Calculated properties

1. NaBC (space group P6₃/mmc), Sr incorporated on the Na sublattice (Sr(Na)), dopant: Sr, 7.14%: SOGGA11-X theoretical largest spacing between adjacent energy levels near the Fermi level 2.159 eV, theoretical energy gap between occupied and unoccupied states 0.000 eV
2. Cd₂GeAs₄ (space group Pnma), Li incorporated on the As sublattice (Li(As)) (4-fold site), substituted fraction x = 1/16: r2SCAN (remark: doubtful) theoretical largest spacing between adjacent energy levels near the Fermi level 0.497 eV, theoretical energy gap between occupied and unoccupied states 0.497 eV
3. alpha-GeTe (space group R3m): HSE12 theoretical largest spacing between adjacent energy levels near the Fermi level 1.036 eV, theoretical energy gap between occupied and unoccupied states 1.036 eV [experiment: optical gap = 0.8 eV (crystalline, approximate absorption edge, probably Burstein-shifted above the true gap)]
4. MgCd5SeTe5 (space group Pm): r2SCAN theoretical largest spacing between adjacent energy levels near the Fermi level 1.222 eV, theoretical energy gap between occupied and unoccupied states 1.222 eV
5. rubidium copper trichloride (RbCuCl₃) (space group I4/mmm), neutral O interstitial (Oᵢ), calculated in a cell of 30 atoms: LC-ωPBE (remark: doubtful) theoretical largest spacing between adjacent energy levels near the Fermi level 6.217 eV, theoretical energy gap between occupied and unoccupied states 6.217 eV
6. Ba₂NCl (space group R-3m), O incorporated on the Cl sublattice (O(Cl)), dopant: O, 25%: optB88-vdW theoretical largest spacing between adjacent energy levels near the Fermi level 1.029 eV, theoretical energy gap between occupied and unoccupied states 0.000 eV
7. magnesium orthogermanate (Mg₂GeO₄) (space group Fddd), neutral vacancy on the Mg sublattice (V(Mg)), calculated in a cell of 28 atoms: HSE06 theoretical largest spacing between adjacent energy levels near the Fermi level 4.003 eV, theoretical energy gap between occupied and unoccupied states 0.348 eV, total spin magnetic moment of the cell 2 Bohr magnetons, largest local spin magnetic moment μ_spin 0.419 Bohr magnetons [experiment: Mg2GeO4 (spinel, Fd-3m): optical gap = 5.1 eV (film, spectroscopic ellipsometry)]
8. TiPtS₃Se (space group Cm), neutral Ti-on-Pt antisite defect (Ti(Pt)), calculated in a cell of 36 atoms: DD-r²SCANH+SOC theoretical largest spacing between adjacent energy levels near the Fermi level 0.958 eV, theoretical energy gap between occupied and unoccupied states 0.958 eV
9. gallium orthoniobate (GaNbO₄) (space group I4₁md), neutral Nb-on-Ga antisite defect (Nb(Ga)), calculated in a cell of 36 atoms: HSE06 theoretical largest spacing between adjacent energy levels near the Fermi level 2.303 eV, theoretical energy gap between occupied and unoccupied states 1.169 eV
10. ordered In₀.₇₅Ga₀.₂₅P₀.₇₅As₀.₂₅ (space group Amm2), Zn incorporated on the Ga sublattice (Zn(Ga)), substituted fraction x = 1/4: HSE06 theoretical largest spacing between adjacent energy levels near the Fermi level 1.226 eV, theoretical energy gap between occupied and unoccupied states 0.000 eV
11. Sc4CdZnO8 (space group F-43m), neutral O interstitial, 28-atom cell: rSCAN theoretical largest spacing between adjacent energy levels near the Fermi level 3.268 eV, theoretical energy gap between occupied and unoccupied states 3.268 eV
12. Ca₄Al₅NiO₁₃ (space group P1), distant dopant pair: HSE06 theoretical largest spacing between adjacent energy levels near the Fermi level 3.840 eV, theoretical energy gap between occupied and unoccupied states 3.840 eV, total spin magnetic moment of the cell 6 Bohr magnetons, largest local spin magnetic moment μ_spin 2.088 Bohr magnetons
13. La₂YAlO₆ (space group R-3), Lu incorporated on the Y sublattice (Lu(Y)), substituted fraction x = 1/4: HSE06@PBE theoretical largest spacing between adjacent energy levels near the Fermi level 7.297 eV, theoretical energy gap between occupied and unoccupied states 7.297 eV
14. hexagonal magnesium boronitride: DD-RSH-CAM theoretical largest spacing between adjacent energy levels near the Fermi level 3.529 eV, theoretical energy gap between occupied and unoccupied states 3.529 eV
15. ordered Cd₀.₅Zn₀.₅Se (space group R3m), neutral Cd-on-Zn antisite defect (Cd(Zn)) (site 1 of 2), calculated in a cell of 32 atoms: HSE06 theoretical largest spacing between adjacent energy levels near the Fermi level 1.702 eV, theoretical energy gap between occupied and unoccupied states 1.702 eV [experiment: undoped Cd0.5Zn0.5Se (alloy, F-43m): band gap = 2.1 eV (experimental value quoted from Adachi's 2009 compilation)]
16. Li2SnI4 (space group P-1), neutral I vacancy (5-fold site), 35-atom cell: r²SCAN0 (remark: doubtful) theoretical largest spacing between adjacent energy levels near the Fermi level 1.900 eV
17. stannite-type Cu₂HgSnTe₄: HSE06 theoretical largest spacing between adjacent energy levels near the Fermi level 0.500 eV, theoretical energy gap between occupied and unoccupied states 0.500 eV
18. zinc telluride (ZnTe) (space group P6₄22), Hg incorporated on the Zn sublattice (Hg(Zn)), dopant: Hg, 3.7%: M06-SX (remark: doubtful: the k-mesh, or the interpolation on it, may be too coarse) theoretical largest spacing between adjacent energy levels near the Fermi level 1.362 eV, theoretical energy gap between occupied and unoccupied states 1.362 eV [experiment: undoped ZnTe (F-43m): band gap = 2.39 eV (2 K)]
19. distrontium stannate (Sr₂SnO₄) (space group P4₂/ncm), Fe incorporated on the Sn sublattice (Fe(Sn)), substituted fraction x = 1/4: HSE06 theoretical largest spacing between adjacent energy levels near the Fermi level 1.510 eV, theoretical energy gap between occupied and unoccupied states 1.510 eV, total spin magnetic moment of the cell 4 Bohr magnetons, largest local spin magnetic moment μ_spin 3.576 Bohr magnetons [experiment: undoped Sr2SnO4 (Cmce): optical gap = 4.6 eV (roughly, at an unstated temperature, by optical absorption)]
20. Pb₃Sn₃S₄Se₂ (space group P-1), Ga incorporated on the Sn sublattice (Ga(Sn)) (next to 3 S and 3 Se), substituted fraction x = 1/9: HSE06 (remark: doubtful: the cells may differ in a second way, such as a distortion that only some of them made, so their differences needn't come from the stated change) theoretical largest spacing between adjacent energy levels near the Fermi level 0.240 eV
21. RbScTl₂Cl₆ (space group R3), Zn incorporated on the Tl sublattice (Zn(Tl)) (site 1 of 2), dopant: Zn, 25%: DD-r²SCANH (remark: doubtful) theoretical largest spacing between adjacent energy levels near the Fermi level 2.422 eV
22. Sr₂CaWO₆ (space group P2₁/c), Y incorporated on the Sr sublattice (Y(Sr)), substituted fraction x = 1/8: r²SCAN+SOC theoretical largest spacing between adjacent energy levels near the Fermi level 3.644 eV, theoretical energy gap between occupied and unoccupied states 0.000 eV [experiment: undoped Sr2CaWO6 (double perovskite, P21/c): band gap = 3.51 eV (powder, optical gap quoted from earlier work)]
23. MgAl₂Se₄ (space group I-4), neutral Al-on-Mg antisite defect (Al(Mg)), calculated in a cell of 56 atoms: HSE06 theoretical largest spacing between adjacent energy levels near the Fermi level 3.404 eV, theoretical energy gap between occupied and unoccupied states 0.000 eV
24. BeZn3S2Se2 (space group Cmm2), neutral S vacancy, 32-atom cell: HSE06 theoretical largest spacing between adjacent energy levels near the Fermi level 3.132 eV, theoretical energy gap between occupied and unoccupied states 3.132 eV